Computed values

| Formula | Symmetry | Case | Method | Remark | Result | experiment |
|---|---|---|---|---|---|---|
| Zn4GaAlAs2Se4 | P2 | - | r2SCAN meta-GGA | - | theoretical density 4.99 g/cm3; formation energy with respect to competing phases 39 meV/atom; atomization energy per atom 3.06 eV atom⁻¹ | - |
| K2CuP | Cmcm | - | r2SCAN+rVV10 | - | theoretical density 2.82 g/cm3; formation energy with respect to competing phases -30 meV/atom; atomization energy per atom 2.81 eV atom⁻¹ | - |
| FeCo7Cu2Te2 | P-3m1 | - | r2SCAN meta-GGA | - | mean atomic volume 15 Å^3/atom | - |
| Ga7Se10 | R32 | - | HSE06 hybrid DFT | - | calculated lowest direct bandgap 2.58 eV; calculated E_gap with SO coupling 2.52 eV | - |
| Ti4MoN5 | I4/m | - | r2SCAN meta-GGA | - | mean atomic volume 10 Å^3/atom | - |
| Zr5InB8Sb | P3m1 | - | r2SCAN+rVV10 | - | theoretical density 6.70 g/cm3; atomization energy per atom 6.63 eV atom⁻¹; electronic DOS g(EF) 0.155 per eV per atom | - |
| WO3 | P6/m | - | r2SCAN+U | - | magnetic moment per atom 0.0 μB per atom | - |
| Sc5Zr2WN8 | C2/m | - | DFT (PBEsol) | - | K0 249 GPa | - |
| B4As3P | P63mc | - | r2SCAN+rVV10 | - | heat of formation -0.2 eV atom⁻¹ | - |
| KYTe2 | R-3m | - | the study of doping limits (r2SCAN, against HSE06's band edges) | - | p-type pinning energy relative to the VBM -0.34 eV; CBM energy minus n-type Fermi-level pinning energy -0.77 eV | - |
| LaHfTaO6 | P212121 | - | HSE06 hybrid DFT | without LO-TO splitting | highest phonon wavenumber at q = 0 (without LO–TO splitting) 860 1/cm | - |
| NiAu7 | Fm-3m | - | r2SCAN meta-GGA | - | K0 159 GPa | - |
| RaNi4O8 | R-3m | - | r2SCAN+U | - | heat of formation -1.2 eV atom⁻¹ | - |
| Cu2Si4O9 | P21/c | - | r2SCAN+U+rVV10 | - | weighted surface energy of the Wulff shape 0.57 J m⁻²; surface area fraction of the dominant form on the equilibrium crystal shape 77 % | - |
| CuAsTe | Pnma | (100)-oriented surface | r2SCAN meta-GGA | - | surface energy 0.3 J m⁻² | - |
| rock-salt MnO | - | - | HSE06 hybrid DFT | - | heat of formation -1.9 eV atom⁻¹ | formation enthalpy = -385.2 kJ/mol (powder, tabulated thermochemical value) |
| NiPdAlGe2 | P3m1 | - | r2SCAN meta-GGA | - | magnetic moment per atom 0.0 μB per atom | - |
| Y4Pd3 | I-43d | (100) surface | r2SCAN meta-GGA | perhaps lowered by a distortion | surface energy 1.1 J m⁻² | - |
| CsHf11Bi3 | P-3m1 | - | r2SCAN meta-GGA | - | theoretical density 11.15 g/cm3; formation energy with respect to competing phases 2 meV/atom; atomization energy per atom 5.33 eV atom⁻¹; electronic DOS g(EF) 0.54 per eV per atom | - |
| Ba12Ag6Sn | Im-3 | - | r2SCAN+rVV10 | - | theoretical density 5.21 g/cm3; atomization energy per atom 2.83 eV atom⁻¹ | - |
| CaRuAl2 | Cmcm | - | r2SCAN meta-GGA | - | magnetic moment per atom 0.0 μB per atom | - |
| Fe4N3 | I4/mmm | - | r2SCAN meta-GGA | - | K0 215 GPa | - |
| Pd7PtIn2Al2 | Pmm2 | - | r2SCAN+rVV10 | - | G 57 GPa; elastic modulus 154 GPa | - |
| KLiTa2W16Se6S30 | P-3m1 | - | a learned potential, on slabs that it relaxed and DFT didn't | - | average surface energy of the equilibrium crystal shape from slabs relaxed with a machine-learned potential rather than DFT 0.39 J m⁻²; Wulff area fraction of the main facet family from slabs relaxed with a machine-learning potential but not with DFT 79 %; equilibrium morphology flatness from MLFF-optimised slabs without DFT re-optimisation 8.52; Wulff shape elongation (MLIP-relaxed slabs, no DFT relaxation) 1; Wulff shape sphericity (MLIP-relaxed slabs, no DFT relaxation) 0.49 | - |